First-principles data

Crystal; Symmetry; System; Functional; Remark; Result; observed
rock salt BaSe; -; -; PET-MAD-S 1.6+D3(BJ) (machine-learned potential); -; formation energy -2.4 eV per atom; formation enthalpy -364 kJ/mol (cubic)
Cu2InGaS4; I-4; +3.6% shear deformation between [001] and [110]; PET-OMat-S (machine-learned potential); without LO-TO splitting; highest zone-center phonon frequency 324 cm⁻¹; -
Pd2Ga3; P-3m1; -; HSE12s; -; lowest optical phonon at the zone centre (negative if imaginary) 96.74 cm⁻¹; -
delafossite YCuO2; R-3m; +1.5% shear deformation between [11-20] and [1-100]; GGA-PBEsol; -; theoretical band gap 2.6 eV; unstrained YCuO2 (phase not stated): optical gap 3.5 eV
AgInI4; I-4; -; MACE-MPA-0 (machine-learned potential); -; volume 48 Å³ per atom; -
ZrAuGe2; P4/mmm; -; HSE; doubtful: the k-mesh, or the interpolation on it, may be too coarse; density of states within about 0.2 eV of the Fermi level 0.298 states/eV per atom; -
NaMg4Sb3; P4/mmm; at 2 gigapascals; r²SCAN; doubtful: two programs disagree under PBEsol; lowest optical phonon at the zone centre (negative if imaginary) -31.73 cm⁻¹; -
In2SnTe5; P1; -; v2-sregTM; -; mean electron effective mass 0.50 electron masses; -
Zn2Ga2O5; R3m; -; r²SCAN; -; volume 11 Å³ per atom; -
Na2PtI6; R-3; -3% uniaxial deformation along [11-20]; optB86b-vdW; -; theoretical band gap 1.0 eV; -
Rb4I3BrF4; Amm2; -; rSCAN; doubtful: it includes the strain energy of another functional's geometry; formation energy -2.0 eV per atom; -
TiNi2In; Fm-3m; -; SOGGA; -; formation energy -0.4 eV per atom; formation enthalpy -0.2954 eV/atom (298 K, direct reaction calorimetry)